Calculated properties

Q: What does PBEsol give for AsSbSeTe₂ (Imm2)?
A: The lattice parameter along the a axis is 3.967 angstrom, the lattice parameter b is 5.968 angstrom, the c is 22.51 angstrom, the density is 6.616 g/cm3 and the mean nearest-neighbour distance is 2.860 angstrom.

Q: What does MACE-MPA-0 (machine-learned potential) give for KCu2NbSe4 (Ama2) (-0.8% biaxial strain in the (001) plane)?
A: The E_strain is 0.328 meV per atom and the mean in-plane stress σ∥ (positive = tensile) is -0.243 GPa.

Q: What does PBEsol give for GaTlSTe (Fmmm) (under 1 GPa)?
A: The electronic density of states near the Fermi level (within about 0.2 eV) is 0.243 states/eV per atom.

Task: estimate the PBEsol result for B₂PN (P4̄m2).
Answer: electron effective mass 0.26 m_0

Q: What does rev-vdW-DF2 give for ReMoS₂Te₂ (P6̄m2) (under 3 GPa)?
A: The computed bandgap energy is 0.00 eV.

Q: What does SevenNet-0 (machine-learned potential) give for In₂Sc₅N₇ (C2/m) (biaxially strained by +0.8% in the (010) plane)?
A: The E_strain is 1.638 meV per atom and the mean in-plane stress σ∥ (positive = tensile) is 2.745 GPa.

Q: What does WC give for bcc Nb?
A: The bulk elastic modulus is 180 GPa.
Experimentally, it has a bulk modulus of 170.2 GPa (300 K).

Task: estimate the r²SCAN result for CrO₃ (Ama2) (+1% uniaxial strain parallel to [100]) (remark: doubtful).
Answer: harmonic mean of the directional hole effective masses 2.178 m_0

Task: estimate the RPBE result for CuRb₄PBr₃ (P6̄m2).
Answer: net magnetization 0.00 μB per atom

Q: What does WC give for AlScO₃ (I4/mcm)?
A: The V/N is 9.4 Å3/atom.
As measured, AlScO3 (Pnma) has a volume of 9.30 Å³/atom (283 K, diffraction).

Task: estimate the r2SCAN+rVV10 result for antifluorite Mg₂Ge (Fm3̄m).
Answer: V/N 21.3 Å3/atom

Q: What does PBE give for SnWS₄ (Cmmm) (under 3 GPa)?
A: The V/N is 21.2 Å3/atom.